Within HSE, PdCo$_2$Sn$_4$ [#12] ((100) in-plane biaxial strain of -0.8%) is found to have a density of states within about 0.2 eV of the Fermi energy of 0.372 states/eV per atom.

tausonite (SrTiO$_3$) (biaxially strained by +2.4% in the (111) plane, cell otherwise fixed) was studied in HSE, where its calculated smallest direct gap equals 3.481 eV. As measured, unstrained SrTiO3 (Pm-3m) has a smallest direct gap of 3.74 eV (photoelectrolysis quantum efficiency).

Within GGA-PBEsol, BaAlInPo$_4$ [#23] is found to have an average volume per atom of 37.3 Å³/atom.

Within HISS, Pb$_2$ZrSnO$_6$ [#25] is found to have a calculated smallest direct gap of 4.548 eV and a hole effective mass m$_h$* harmonically averaged over directions of 0.827 m_0.

Within HSE06+D3(BJ), ordered PtS$_{1.25}$Te$_{0.75}$ [#6] is found to have a calculated bandgap of 0.00 eV.

ordered Hf$_{0.5}$Zr$_{0.5}$SSe [#1] was studied in r2SCAN+rVV10, where its total-energy difference E − E(ordered Cm) equals 0.061 meV atom⁻¹.

Within HSE, MgCdY$_6$Zn$_4$ [#123] is found to have a calculated bandgap of 0.00 eV.

Within r2SCAN+D3(BJ)-ATM, Cs$_2$CaZn$_2$S$_4$ [#12] (remark: doubtful) is found to have an average electron effective mass of 0.32 m_0.

RuNiCo4 [C2/m] (on the lattice of RuIrCo4) was studied in DFT-LDA, where its net magnetization equals 1.34 μB/atom.

Co$_4$Pd$_5$Ni [#10] was studied in PET-OMat-S (machine-learned potential) (remark: without LO-TO splitting), where its highest phonon wavenumber at q = 0 (without LO–TO splitting) equals 247 cm^-1.

CoNiSn [#216] was studied in GGA-PBEsol (remark: not the ground state), where its density of states within about 0.2 eV of the Fermi energy equals 1.862 states/eV per atom, its Fermi velocity averaged over the Fermi surface equals 1.722 10⁵ m/s, its spin polarization near the Fermi level equals -70.30 %, its Hill-averaged shear modulus G$_H$ equals 26.37 GPa, its Hill Young's modulus E$_H$ equals 74.32 GPa and its stiffness matrix element C11 equals 170.7 GPa.

Within vdW-DF3-opt2, Mo$_2$Co$_3$Al [#194] (remark: doubtful: it includes the strain energy of another functional's geometry) is found to have a relative energy vs. the Cmmm polymorph of -41.80 meV atom⁻¹.

Within PET-OMat-S (machine-learned potential), hafnium aluminum niobium nitride (HfAlNbN3) [#156] is found to have a stiffness matrix element C44 of 153.4 GPa, a Poisson's ratio (Voigt–Reuss–Hill average) of 0.277, a longitudinal sound velocity v$_l$ (polycrystalline) of 6.874 km/s, a polycrystalline transverse sound velocity of 3.818 km/s and a θ$_D$ from elastic constants of 577.9 K.

C3H6N8 [P-1] (+1% biaxial strain in the (001) plane) was studied in HSE06+D3(BJ) (remark: doubtful), where its hole effective mass m$_h$* harmonically averaged over directions equals 2.840 m_0.

Ti$_2$TaCu$_6$ [#191] (at p = 4.5 GPa) was studied in SCAN+rVV10, where its average volume per atom equals 12.6 Å³/atom.

Within r²SCAN, CdInAsS [#160] is found to have a hole effective mass m$_h$* harmonically averaged over directions of 0.121 m_0, a Hill-averaged shear modulus G$_H$ of 23.66 GPa, a Hill Young's modulus E$_H$ of 62.63 GPa, a stiffness matrix element C11 of 98.26 GPa and a stiffness matrix element C12 of 42.94 GPa.

Nb$_6$CuP$_2$ [#189] (at the lattice parameters of Zr$_6$CuP$_2$) was studied in HSE, where its calculated bandgap equals 0.00 eV.

Within PET-OMat-S (machine-learned potential), trigonal BaSi2 [P-3m1] (-1.5% biaxial strain in the (11-20) plane) is found to have an average volume per atom of 25.3 Å³/atom. In the lab, unstrained BaSi2 (P-3m1) shows a volume of 25.20 Å³/atom (diffraction).

Within r2SCAN+D3(BJ), C5H4N2O3S2 [P-1] is found to have a lowest optical phonon frequency at Γ (imaginary shown as negative) of 61.66 cm^-1.

Within HSE, CsBiCl$_6$ [#166] (at the lattice parameters of CsSbCl$_6$) is found to have a calculated bandgap of 1.82 eV.

Within HSE06+D3, N [#194] ((0001) in-plane biaxial strain of +1%) is found to have an average electron effective mass of 1.61 m_0.

Within HSE06+BSE, MnRe$_2$O$_8$ [#164] ((0001) in-plane biaxial strain of +1.5%) (remark: not the ground state) is found to have an exciton binding energy (lowest direct state) of 1.287 eV, an E$_{opt}$ (first bright exciton) of 2.877 eV and a n(589 nm) with excitonic effects of 2.053.

Within GGA-PBEsol, AmOCl [#129] is found to have a maximum spin magnetic moment on a single atom of 5.333 Bohr magnetons.

Ga$_3$BP$_4$ [#121] (at p = 12 GPa) was studied in PBEsol+D3(BJ), where its average volume per atom equals 16.0 Å³/atom.

Within GGA-PBEsol, Nd2FeRhO6 [P4/mmm] is found to have an enthalpy of formation of -2.12 eV/atom.

WNb [Cmme] was studied in GGA-PBEsol, where its enthalpy of formation equals -0.05 eV/atom.

Within r²SCAN, NbTi$_2$S$_2$Se$_4$ [#156] is found to have a density of states within about 0.2 eV of the Fermi energy of 0.398 states/eV per atom.

Within PET-OMAD-S (machine-learned potential), TiSnSe [#129] is found to have an average volume per atom of 19.7 Å³/atom.

Within GGA-PBEsol, NiGe2 [Cmce] (+1% biaxial strain in the (010) plane) is found to have an average volume per atom of 14.9 Å³/atom.

Within PET-OMat-S+D3(BJ) (machine-learned potential), Ca$_4$Sn$_2$S$_3$O$_5$ [#6] ((001) in-plane biaxial strain of -1%) is found to have an average volume per atom of 17.1 Å³/atom.

CsV$_2$S$_2$O [#123] was studied in r2SCAN+D3(BJ)-ATM, where its net magnetization equals 0.00 μB/atom.

Cu$_2$PtAl$_3$ [#123] was studied in TPSS, where its density of states within about 0.2 eV of the Fermi energy equals 0.253 states/eV per atom.